First-principles data

MACE-MPA-0+D3(BJ) (machine-learned potential) run on MgMnTe2 in P-4m2, No. 115, -1.2% uniaxial strain along [001] finished: volume = 32 Å³/atom
PET-OMAD-S+D3(BJ) (machine-learned potential) run on InGa2Sb3 in P3m1 finished: shear modulus (Hill average) = 22.92 GPa, Young's modulus (Hill average) = 59.63 GPa, elastic constant C11 = 84.41 GPa, elastic constant C12 = 33.97 GPa, elastic constant C13 = 28.98 GPa, elastic constant C33 = 96.24 GPa
r²SCAN run on rock-salt silver chloride in Fm-3m, No. 225, +1.5% uniaxial strain along [001] finished: lowest optical phonon at the zone centre (negative if imaginary) = 96.27 cm⁻¹, mean electronic relative permittivity = 4.508 [expt.: unstrained AgCl (Fm-3m): electronic permittivity = 4]
LDA run on CdSnSbBi in Pmm2, No. 25, -3% biaxial strain in the (100) plane (remark: doubtful: it relaxed to a cell whose proportions differ from the given one's by over 8%) finished: volume = 26 Å³/atom
PBEsol run on brannerite-type manganese metavanadate, -3% biaxial strain in the (010) plane finished: longest distance from Mn to its first shell of neighbours = 2.179 Å, strain normal to the (010) plane = 1.967 %
revPBE run on Pb2AlBiO6 in Fm-3m, No. 225, at 8 GPa finished: electron effective mass = 0.23 m_e
PBE run on Pd4Ni2Ge3 in Amm2, No. 38 finished: formation energy = -0.4 eV/atom
PBEsol run on SnGe5 in Imm2, No. 44, +0.8% biaxial strain in the (100) plane finished: lattice constant a = 4.099 Å, lattice constant b = 12.45 Å, lattice constant c = 5.881 Å, density = 5.331 g/cm³, mean distance to the nearest neighbour = 2.501 Å, shortest distance from Ge to its first shell of neighbours = 2.477 Å